Simulation summary

cotunnite-type tin(II) chloride was studied in optB86b-vdW, where its energy of formation equals -1.22 eV/atom. Experimentally, it has a formation enthalpy of -325.1 kJ/mol (298 K, tabulated standard enthalpy of formation).
CsH4F5 (space group #82) was studied in DFT (r2SCAN), where its density equals 2.91 g/cm³, its energy above competing phases equals 1 meV/atom and its cohesive energy equals 3.44 eV/atom.
NbTa2CuSe6 (space group #182) (NM calculation) was studied in r²SCAN+rVV10, where its volume equals 20.0 Å³/atom.
Within DFT (r2SCAN), KCsTe (space group #216) is found to have a volume of 53.7 Å³/atom.
CuScSi (space group #62) was studied in DFT (r2SCAN), where its density equals 4.87 g/cm³, its energy above competing phases equals -51 meV/atom, its cohesive energy equals 4.89 eV/atom and its states at Fermi level equals 0.30 per eV per atom. In the lab, CuScSi (Pnma) shows a density of 4.81 g/cm³ (TiNiSi type, X-ray density, X-ray diffraction).
CoLuGe3 (space group #65) was studied in DFT (r2SCAN), where its energy of formation equals -0.43 eV/atom.
Within r²SCAN+rVV10, Bi2Sr4O (space group #139) is found to have a net moment of 0.00 μB/atom.
Within hybrid DFT (HSE06), Mg3Rb2SiAs4 (space group #21) is found to have a calculated band gap of 1.68 eV.